Computed values

Q: What does HSE give for Li₃Zn in #221?
A: The V/N is 17.0 A^3/atom.

Q: What does r²SCAN give for HgMoO4 in C2/c (-2.4% biaxial strain in the (100) plane)?
A: The V/N is 13.4 A^3/atom.
When unstrained HgMoO4 (C2/c) is measured, the volume is 13.58 Å³/atom (diffraction).

Q: What does GGA-PBEsol give for Mg₃HgTe₃Se in #160?
A: The V/N is 31.7 A^3/atom.

Task: estimate the PET-OMat-S (machine-learned potential) result for CrB-type PdZr.
Answer: V/N 19.1 A^3/atom

Task: estimate the GGA-PBEsol result for YRbSe₂ in #160.
Answer: V/N 29.7 A^3/atom

Q: What does GGA-PBEsol give for BiAgSr in #109?
A: The V/N is 30.4 A^3/atom.
Measurements on BiAgSr (P63/mmc) find a volume of 29.10 Å³/atom (diffraction).

Q: What does GGA-PBEsol give for PtRu₃Gd₂ in #166?
A: The V/N is 17.6 A^3/atom.

Task: estimate the HSE result for Ga₃HfCo₄ in #229 (remark: doubtful).
Answer: V/N 13.9 A^3/atom

Task: estimate the r²SCAN result for AlIn₅NP₅ in #8.
Answer: V/N 22.9 A^3/atom

Q: What does HISS give for Sn₂CdPbSe₄ in #10?
A: The V/N is 26.5 A^3/atom.

Task: estimate the PET-OMat-S (machine-learned potential) result for scheelite-type strontium molybdate.
Answer: V/N 15.1 A^3/atom
When it is measured, the volume is 14.64 Å³/atom (298 K, diffraction).

Q: What does GAM give for In₅As₂Sb₃ in #44?
A: The V/N is 35.4 A^3/atom.

Q: What does MACE-MPA-0 (machine-learned potential) give for Pt₅W in #123?
A: The V/N is 15.7 A^3/atom.

Task: estimate the EAM (force field) result for A15 Mo3Al in Pm-3n.
Answer: V/N 16.5 A^3/atom

Task: estimate the GGA-PBEsol result for gallium oxide (Ga₂O₃) in #160.
Answer: V/N 10.3 A^3/atom
As measured, Ga2O3 (C2/m) has a volume of 10.44 Å³/atom (273 K, diffraction).

Task: estimate the r²SCAN result for Ti3Co in Immm.
Answer: V/N 14.8 A^3/atom

Task: estimate the HSE06+D3(BJ) result for zirconium trisulfide (ZrS₃) in #11 (+2.25% uniaxial strain parallel to [100]).
Answer: V/N 20.0 A^3/atom

Q: What does r²SCAN give for FeMn4 in I4/m (remark: not the ground state; doubtful)?
A: The V/N is 10.3 A^3/atom.

Q: What does r²SCAN give for Cu₂Sc in #191?
A: The V/N is 15.4 A^3/atom.

Q: What does r²SCAN give for In2Ga2NSb3 in P3m1?
A: The V/N is 26.7 A^3/atom.

Q: What does LDA give for SnGe₇ in #121?
A: The V/N is 23.1 A^3/atom.

Q: What does r²SCAN give for Al₂GaAs₃ in #156 ((101̄0) biaxial strain, ε = +1%)?
A: The V/N is 23.2 A^3/atom.

Task: estimate the r²SCAN result for GaPt₂Zr₂Sb in #122 (4 GPa).
Answer: V/N 20.2 A^3/atom

Task: estimate the MS-PBEl result for Ru₂CaGeP in #107.
Answer: V/N 17.0 A^3/atom

Q: What does HSE give for TiSi3C4 in P-4m2?
A: The V/N is 10.9 A^3/atom.

Task: estimate the PET-OMat-S (machine-learned potential) result for Al7N2P4As in R3m.
Answer: V/N 18.1 A^3/atom

Q: What does WC give for LiC₂N₂Br in #12?
A: The V/N is 16.2 A^3/atom.

Task: estimate the HSE result for ZnRhV in #129 ((001) biaxial strain, ε = -1%).
Answer: V/N 13.4 A^3/atom

Q: What does r²SCAN+rVV10+SOC give for Ag₃Cu₅ in #38?
A: The V/N is 13.5 A^3/atom.

Q: What does EAM (force field) give for TiCu5 in F-43m?
A: The V/N is 13.1 A^3/atom.

Q: What does PET-OMAD-S (machine-learned potential) give for Au₃NbTa in #63?
A: The V/N is 16.9 A^3/atom.

Task: estimate the r²SCAN result for AlMoTi₆C₄ in #187.
Answer: V/N 12.5 A^3/atom